formula; symmetry; measured; functional; result
Hg2AgInSe4; #121; -; PET-OMAD-S (machine-learned potential); "stiffness matrix element C44 21.42 GPa; Poisson's ratio (Voigt–Reuss–Hill average) 0.371; longitudinal wave speed cL in a polycrystal 3.188 km/s; polycrystalline shear wave velocity 1.445 km/s; θD from elastic constants 159.7 K"
Ti5C2N3; P-6m2; Ti5C2N3 (alloy, Fm-3m): Poisson's ratio 0.212 (298 K, sound velocity); PET-OMat-S (machine-learned potential); "stiffness matrix element C44 37.72 GPa; Poisson's ratio (Voigt–Reuss–Hill average) 0.313"
Hf2Nb2Al3; P6/mmm; -; PET-OMat-S (machine-learned potential); "stiffness matrix element C44 78.31 GPa; Poisson's ratio (Voigt–Reuss–Hill average) 0.253; longitudinal wave speed cL in a polycrystal 5.393 km/s; polycrystalline shear wave velocity 3.099 km/s; θD from elastic constants 391.1 K"
MgLaSn; P4/nmm; -; MACE-MPA-0 (machine-learned potential); "stiffness matrix element C44 14.38 GPa; Poisson's ratio (Voigt–Reuss–Hill average) 0.315; longitudinal wave speed cL in a polycrystal 3.821 km/s; polycrystalline shear wave velocity 1.987 km/s; θD from elastic constants 217.0 K"
CsK2InCl6; #148; -; BLYP; "stiffness matrix element C44 5.63 GPa; Γ-point frequency of the computational cell's topmost phonon branch 236.3 cm^-1; ΔH_mix relative to K3InCl6 (R-3) and Cs3InCl6 (R-3) 6.738 meV/atom; Poisson's ratio (Voigt–Reuss–Hill average) 0.299; longitudinal wave speed cL in a polycrystal 2.906 km/s; polycrystalline shear wave velocity 1.555 km/s"
MgSc2HfO6; R-3; -; MACE-MPA-0 (machine-learned potential); "stiffness matrix element C44 39.97 GPa; Poisson's ratio (Voigt–Reuss–Hill average) 0.245; longitudinal wave speed cL in a polycrystal 6.252 km/s; polycrystalline shear wave velocity 3.633 km/s; θD from elastic constants 517.4 K"
YNi2Zn; #166; -; SevenNet-l3i5 (machine-learned potential); "stiffness matrix element C44 25.18 GPa; Poisson's ratio (Voigt–Reuss–Hill average) 0.349; longitudinal wave speed cL in a polycrystal 4.675 km/s; polycrystalline shear wave velocity 2.250 km/s; θD from elastic constants 293.3 K"
Rb2PBr5; I4mm; -; PET-OMat-S (machine-learned potential); "stiffness matrix element C44 5.16 GPa; Poisson's ratio (Voigt–Reuss–Hill average) 0.273; longitudinal wave speed cL in a polycrystal 2.174 km/s; polycrystalline shear wave velocity 1.215 km/s; θD from elastic constants 119.6 K"
ScCo2ZnGe2; P-3m1; -; MACE-MPA-0 (machine-learned potential); "stiffness matrix element C44 54.08 GPa; Poisson's ratio (Voigt–Reuss–Hill average) 0.294; longitudinal wave speed cL in a polycrystal 5.121 km/s; polycrystalline shear wave velocity 2.765 km/s; θD from elastic constants 374.7 K"
Ga2Al2AsBi3; #156; -; PET-OMat-S (machine-learned potential); "stiffness matrix element C44 19.16 GPa; Poisson's ratio (Voigt–Reuss–Hill average) 0.262; longitudinal wave speed cL in a polycrystal 3.408 km/s; polycrystalline shear wave velocity 1.937 km/s; θD from elastic constants 203.6 K"
Hg4SSe2Te; #156; -; PET-OMat-S (machine-learned potential); "stiffness matrix element C44 12.11 GPa; Poisson's ratio (Voigt–Reuss–Hill average) 0.346; longitudinal wave speed cL in a polycrystal 2.789 km/s; polycrystalline shear wave velocity 1.354 km/s; θD from elastic constants 143.6 K"
Ni5Cd; #123; -; PET-OMat-S (machine-learned potential); "stiffness matrix element C44 96.01 GPa; Poisson's ratio (Voigt–Reuss–Hill average) 0.393; longitudinal wave speed cL in a polycrystal 4.773 km/s; polycrystalline shear wave velocity 2.005 km/s; θD from elastic constants 292.9 K"
Ga7P2As3Sb2; #160; -; PET-MAD-S 1.6 (machine-learned potential); "stiffness matrix element C44 35.34 GPa; Poisson's ratio (Voigt–Reuss–Hill average) 0.240; calculated Vickers hardness (empirical relation) 5.888 GPa; longitudinal wave speed cL in a polycrystal 4.732 km/s; polycrystalline shear wave velocity 2.767 km/s; θD from elastic constants 317.9 K"
Nb4Mo; #87; -; PET-OMAD-S (machine-learned potential); "stiffness matrix element C44 30.92 GPa; Poisson's ratio (Voigt–Reuss–Hill average) 0.386; longitudinal wave speed cL in a polycrystal 4.933 km/s; polycrystalline shear wave velocity 2.124 km/s; θD from elastic constants 277.5 K"
HfTi3Ge2; #107; -; PET-OMAD-S (machine-learned potential); "stiffness matrix element C44 72.30 GPa; Poisson's ratio (Voigt–Reuss–Hill average) 0.302"
HfAg5; P-62m; -; PET-OMAD-S (machine-learned potential); "stiffness matrix element C44 28.61 GPa; Poisson's ratio (Voigt–Reuss–Hill average) 0.351; longitudinal wave speed cL in a polycrystal 3.916 km/s; polycrystalline shear wave velocity 1.873 km/s; θD from elastic constants 243.0 K"
SrCa4Mg; #123; -; SevenNet-0 (machine-learned potential); "stiffness matrix element C44 10.78 GPa; Poisson's ratio (Voigt–Reuss–Hill average) 0.302; longitudinal wave speed cL in a polycrystal 3.781 km/s; polycrystalline shear wave velocity 2.013 km/s; θD from elastic constants 194.7 K"
Ga2AlBAs4; #160; -; PBEsol; "stiffness matrix element C44 42.00 GPa; Poisson's ratio (Voigt–Reuss–Hill average) 0.254; calculated Vickers hardness (empirical relation) 7.014 GPa; longitudinal wave speed cL in a polycrystal 5.384 km/s; polycrystalline shear wave velocity 3.094 km/s; θD from elastic constants 374.4 K"
Ti3Ru2Cu; #123; -; PET-MAD-S 1.6 (machine-learned potential); "stiffness matrix element C44 67.72 GPa; Poisson's ratio (Voigt–Reuss–Hill average) 0.289; longitudinal wave speed cL in a polycrystal 5.424 km/s; polycrystalline shear wave velocity 2.955 km/s; θD from elastic constants 402.3 K"
CrAs2 (chromium diarsenide); #187; -; WC; "stiffness matrix element C44 58.12 GPa; Poisson's ratio (Voigt–Reuss–Hill average) 0.297; longitudinal wave speed cL in a polycrystal 5.195 km/s; polycrystalline shear wave velocity 2.792 km/s; θD from elastic constants 361.9 K"
Ti2TaRh; #123; -; PET-OMat-S (machine-learned potential); "stiffness matrix element C44 81.77 GPa; Poisson's ratio (Voigt–Reuss–Hill average) 0.390"
Ag4CaP2; R-3m; -; PET-OMat-S (machine-learned potential); "stiffness matrix element C44 20.60 GPa; Poisson's ratio (Voigt–Reuss–Hill average) 0.364; longitudinal wave speed cL in a polycrystal 3.812 km/s; polycrystalline shear wave velocity 1.762 km/s; θD from elastic constants 221.3 K"
Ti4PtCu; #123; -; EAM (force field); "stiffness matrix element C44 79.41 GPa; Poisson's ratio (Voigt–Reuss–Hill average) 0.382; longitudinal wave speed cL in a polycrystal 4.649 km/s; polycrystalline shear wave velocity 2.030 km/s; θD from elastic constants 269.0 K"
Cs2WO4 (cesium tungstate); #121; -; MACE-MPA-0 (machine-learned potential); "stiffness matrix element C44 2.35 GPa; Poisson's ratio (Voigt–Reuss–Hill average) 0.393; longitudinal wave speed cL in a polycrystal 2.003 km/s; polycrystalline shear wave velocity 0.841 km/s; θD from elastic constants 87.71 K"
CaY2GeO6; #148; -; PET-OMat-S (machine-learned potential); "stiffness matrix element C44 50.86 GPa; Poisson's ratio (Voigt–Reuss–Hill average) 0.257; longitudinal wave speed cL in a polycrystal 6.346 km/s; polycrystalline shear wave velocity 3.630 km/s; θD from elastic constants 510.5 K"
SrAuAl3; #107; -; PET-OMAD-S (machine-learned potential); "stiffness matrix element C44 44.82 GPa; Poisson's ratio (Voigt–Reuss–Hill average) 0.283; longitudinal wave speed cL in a polycrystal 4.420 km/s; polycrystalline shear wave velocity 2.429 km/s; θD from elastic constants 292.4 K"
Mg2Cd3ZnTe6; P-4m2; -; PET-MAD-S 1.6 (machine-learned potential); "stiffness matrix element C44 19.44 GPa; Poisson's ratio (Voigt–Reuss–Hill average) 0.337; longitudinal wave speed cL in a polycrystal 3.376 km/s; polycrystalline shear wave velocity 1.673 km/s; θD from elastic constants 173.5 K"
K2Li2SeTe; #99; -; PET-MAD-S 1.6 (machine-learned potential); "stiffness matrix element C44 12.39 GPa; Poisson's ratio (Voigt–Reuss–Hill average) 0.239; longitudinal wave speed cL in a polycrystal 3.746 km/s; polycrystalline shear wave velocity 2.192 km/s; θD from elastic constants 241.1 K"
MgZr2Al; #139; -; PET-MAD-S 1.6 (machine-learned potential); "stiffness matrix element C44 67.20 GPa; Poisson's ratio (Voigt–Reuss–Hill average) 0.297; longitudinal wave speed cL in a polycrystal 5.213 km/s; polycrystalline shear wave velocity 2.801 km/s; θD from elastic constants 340.3 K"
CdSnSSe; #166; -; PBEsol; "stiffness matrix element C44 29.66 GPa; Poisson's ratio (Voigt–Reuss–Hill average) 0.333; longitudinal wave speed cL in a polycrystal 4.035 km/s; polycrystalline shear wave velocity 2.021 km/s; θD from elastic constants 237.2 K"
Ti2TaW2N5; #156; -; MACE-MPA-0 (machine-learned potential); "stiffness matrix element C44 94.90 GPa; Poisson's ratio (Voigt–Reuss–Hill average) 0.319; longitudinal wave speed cL in a polycrystal 6.840 km/s; polycrystalline shear wave velocity 3.526 km/s; θD from elastic constants 545.5 K"
Hg3Se2Te; #156; -; Stillinger-Weber (force field); "stiffness matrix element C44 15.30 GPa; Poisson's ratio (Voigt–Reuss–Hill average) 0.344; longitudinal wave speed cL in a polycrystal 2.909 km/s; polycrystalline shear wave velocity 1.418 km/s; θD from elastic constants 152.8 K"